First-principles data

formula, space group, case, observed, functional, remark, result
ZrRhAl5, P4/mmm, -0.8% biaxial strain in the (100) plane, -, SCAN, -, density of electronic states g(E) within roughly 0.2 eV on either side of the Fermi level 0.308 states/eV per atom
NbMoS4, R3m, -, -, optB88-vdW, -, density of electronic states g(E) within roughly 0.2 eV on either side of the Fermi level 0.462 states/eV per atom
Ti3PtO, "Pm-3m, #221", -, -, HSE06, -, density of electronic states g(E) within roughly 0.2 eV on either side of the Fermi level 0.474 states/eV per atom; spin polarization near the Fermi level 43.79 %; largest single-site spin moment (m_max) 0.219 μ_B
HfFeIr2Co2Al2, P-4m2, -, -, r2SCAN, -, density of electronic states g(E) within roughly 0.2 eV on either side of the Fermi level 0.186 states/eV per atom; spin polarization near the Fermi level 99.91 %; largest single-site spin moment (m_max) 3.163 μ_B
ordered TiS0.5Se1.5, -, two-dimensional structure, -, LDA, -, density of electronic states g(E) within roughly 0.2 eV on either side of the Fermi level 0.279 states/eV per atom
Rh3Cd2In, "P4/mmm, #123", -, -, PBEsol, -, density of electronic states g(E) within roughly 0.2 eV on either side of the Fermi level 0.474 states/eV per atom; isotropic shear modulus μ (Hill approximation) 66.72 GPa; Young's modulus (Voigt–Reuss–Hill average) 176.6 GPa; C11 214.5 GPa; C12 144.7 GPa; C13 142.9 GPa
TaMoTe4, "Amm2, #38", -, -, r2SCAN+rVV10, -, density of electronic states g(E) within roughly 0.2 eV on either side of the Fermi level 0.526 states/eV per atom
VCu2Ge, "I4/mmm, #139", -, -, r2SCAN, -, density of electronic states g(E) within roughly 0.2 eV on either side of the Fermi level 0.788 states/eV per atom; mean carrier speed at the Fermi energy 3.676 10⁵ m/s
Y2IrCu3, "R-3m, #166", on the lattice of Y2IrNi3, -, PBEsol, -, density of electronic states g(E) within roughly 0.2 eV on either side of the Fermi level 0.603 states/eV per atom
Sn2GePb, "P-6m2, #187", -1.6% biaxial strain in the (10-10) plane, -, HSE06, -, density of electronic states g(E) within roughly 0.2 eV on either side of the Fermi level 0.074 states/eV per atom
TaV2Si6, C222, at 7.5 GPa, -, LDA+SOC, -, density of electronic states g(E) within roughly 0.2 eV on either side of the Fermi level 0.475 states/eV per atom
PbHg2Te3, "P-3m1, #164", -, -, optB88-vdW, -, density of electronic states g(E) within roughly 0.2 eV on either side of the Fermi level 0.383 states/eV per atom
Ta7Si, I4/mmm, -, -, vdW-DF-cx, -, density of electronic states g(E) within roughly 0.2 eV on either side of the Fermi level 1.030 states/eV per atom
Ca6Al2O, "Fm-3m, #225", on the lattice of Ca6In2O, -, AM05, -, density of electronic states g(E) within roughly 0.2 eV on either side of the Fermi level 1.070 states/eV per atom
bismuth monotelluride (BiTe), "Fm-3m, #225", -1.5% biaxial strain in the (001) plane, -, OFR2, -, density of electronic states g(E) within roughly 0.2 eV on either side of the Fermi level 0.759 states/eV per atom; mean carrier speed at the Fermi energy 11.80 10⁵ m/s; strain energy 6.964 meV atom⁻¹; mean biaxial stress (tension positive) -2.287 GPa
TiTa2Mo5, "I4/mmm, #139", -1.6% uniaxial strain along [110], -, r2SCAN, -, density of electronic states g(E) within roughly 0.2 eV on either side of the Fermi level 0.757 states/eV per atom; strain energy 2.048 meV atom⁻¹; tension-positive uniaxial stress -2.802 GPa
Nb4Mo3Ru, "Pmmm, #47", "+2% biaxial strain in the (001) plane, other dimensions held", -, r2SCAN, -, density of electronic states g(E) within roughly 0.2 eV on either side of the Fermi level 0.582 states/eV per atom; strain energy 19.48 meV atom⁻¹; mean biaxial stress (tension positive) 9.571 GPa
Co4Pd, "R-3m, #166", no spin, -, optB88-vdW, -, density of electronic states g(E) within roughly 0.2 eV on either side of the Fermi level 2.539 states/eV per atom; total energy with respect to the ferromagnetically initialised solution 228.7 meV per Co atom
Ca2Mg5Si3, "P4mm, #99", -, -, WC, -, density of electronic states g(E) within roughly 0.2 eV on either side of the Fermi level 0.284 states/eV per atom
Pt5Au, "P4/mmm, #123", -, -, AM05, -, density of electronic states g(E) within roughly 0.2 eV on either side of the Fermi level 1.484 states/eV per atom
Ag5Mg3, "C2/m, #12", on the lattice of Ag5Ga3, -, r2SCAN, -, density of electronic states g(E) within roughly 0.2 eV on either side of the Fermi level 0.272 states/eV per atom
Pt5ZnSi, "P4/mmm, #123", -, -, SG4, doubtful, density of electronic states g(E) within roughly 0.2 eV on either side of the Fermi level 0.644 states/eV per atom
Li3ScBi2, "P-3m1, #164", on the lattice of Li3YBi2, -, LDA, -, density of electronic states g(E) within roughly 0.2 eV on either side of the Fermi level 0.166 states/eV per atom
cubic double perovskite barium iron molybdenum oxide, -, -2.4% biaxial strain in the (110) plane, "Ba2FeMoO6 (Fm-3m): ordered moment 4.1 μB (for Fe, give or take 0.1, at 10 K, by neutron diffraction, on a powder)", SOGGA, -, density of electronic states g(E) within roughly 0.2 eV on either side of the Fermi level 0.180 states/eV per atom; spin polarization near the Fermi level -99.80 %; largest single-site spin moment (m_max) 3.694 μ_B